Computed values

[r2SCAN+SOC] cubic TiTaNbIr(1 1 0) (F-43m, #216), 13.4 Å film: E_vac − E_F = 4.43 eV
[SevenNet-0 (machine-learned potential)] stannite Cu2CdSiTe4 (I-42m, #121), Ge-on-Cd substitution, 1 in 4: substitutional energy = 0.91 eV
[DFT (r2SCAN)] trigonal Mg3Y2Au4(10-10) (P-3m1, #164), 16.4 Å film (remark: doubtful: the cells may differ in a second way, such as a distortion that only some of them made, so their differences needn't come from the stated change): average nearest-neighbour interatomic distance = 2.814 angstrom, slab thickness between the outermost nuclei = 14.34 angstrom, minimum interatomic distance = 2.715 angstrom
[r2SCAN+SOC] hexagonal Ta4InC2As (P-6m2, #187), neutral As vacancy defect, 32-atom cell: electronic density of states near the Fermi level (within about 0.4 eV) = 0.381 states/eV per atom
[HSE12] Cs2MoOF5, thin film exposing the (100) face, about 10 Å thick ({110} on the underlying cubic axes), with Cl for the outermost F: largest on-site spin moment = 0.558 Bohr magnetons
[mBEEF] monoclinic Sn5Si3C4Ge4 (Cm, #8) (remark: doubtful: it includes the strain energy of another functional's geometry): energy relative to the composition-weighted average of Si2CGe and Sn2CGe in their Pmc21 forms = -32.81 meV per atom
[DFT (PBEsol)] Nb5Au (P-1): Θ_D (elastic) = 295.1 K
[DFT (PBEsol)] tetragonal Pd2Ni(1 0 0) (I4/mmm, #139), 5.4 Å film: surface energy per unit area = 2.05 J/m2
[HISS] Ti2PdCu2Zn2 (R-3m), (10-11) surface, 10.8 Å film: calculated VBM–CBM gap = 0.00 eV
[DFT (r2SCAN)] NbRhCo4 (F-43m), Zn substituting for Co, 1 in 16: a = 6.686 angstrom, average of the 6 shortest interatomic distances from the doping site = 2.401 angstrom, relative change in volume per atom = 0.580 %
[vdW-DF] CuHf2Bi3 (P-4m2), Pd substituting for Cu, 1 in 4 (remark: doubtful: it includes the strain energy of another functional's geometry): substitutional energy = -0.94 eV
[HISS] MgPbSnSe3 (P3m1): calculated largest spacing between adjacent energy levels near the Fermi level = 0.663 eV, calculated occupied-unoccupied gap = 0.663 eV
[DFT (PBEsol)] Pb2CdSeTe2 (P-3m1), Bi substituting for Te, 1 in 8: substitutional energy = 1.43 eV
[DFT (PBEsol)] orthorhombic CrIn2Se4 (Imma, #74): formation energy from the elements = -0.45 eV atom⁻¹
[r2SCAN+D3(BJ)+SOC] Bi2O2Te (I4/mmm), Lu substituting for Bi, 1 in 10 (remark: doubtful: it includes the strain energy of another functional's geometry): substitutional energy = -5.78 eV
[DFT (r2SCAN)] γ′-TiCo3(3 1 1), 5.3 Å film (remark: doubtful): surface energy per unit area = 2.61 J/m2
[hybrid DFT (HSE06)] trigonal TiNi3Zn2(10-10) (P-3m1, #164), 10.6 Å film: calculated VBM–CBM gap = 0.00 eV
[PET-OMAD-S (machine-learned potential)] tetragonal Ti3RuPd4 (P4/mmm, #123): modulus of rigidity (Hill average) = 55.66 GPa, E_VRH = 151.5 GPa, elastic modulus C11 = 226.9 GPa, elastic modulus C12 = 179.5 GPa, elastic modulus C13 = 147.9 GPa, elastic modulus C33 = 229.8 GPa
[HISS] orthorhombic La2HfO5 (Cmcm, #63): calculated largest spacing between adjacent energy levels near the Fermi level = 5.777 eV, calculated occupied-unoccupied gap = 5.777 eV
[mBEEF] wolframite-type GaTaO4 (P2/c), Bi substituting for Ta, 1 in 8 (remark: doubtful: it includes the strain energy of another functional's geometry): substitutional energy = 7.72 eV
[DFT (r2SCAN)] chalcopyrite ZnGeP2 (I-42d, #122): bulk modulus B = 84 GPa [lab value: bulk modulus 79 GPa (energy-dispersive x-ray diffraction in a diamond anvil cell)]
[DFT (r2SCAN)] WAl12 (Im-3), Ir substituting for W, 1 in 4 (remark: doubtful): electronic density of states near the Fermi level (within about 0.4 eV) = 0.272 states/eV per atom
[hybrid DFT (HSE06)] monoclinic Ga2Si2O7 (P21/c, #14), Pb-on-Ga substitution, 1 in 8: substitutional energy = 3.95 eV
[HISS] tetragonal Cs3MnI5 (I4/mcm, #140): calculated largest spacing between adjacent energy levels near the Fermi level = 4.799 eV, calculated occupied-unoccupied gap = 4.799 eV, largest on-site spin moment = 4.645 Bohr magnetons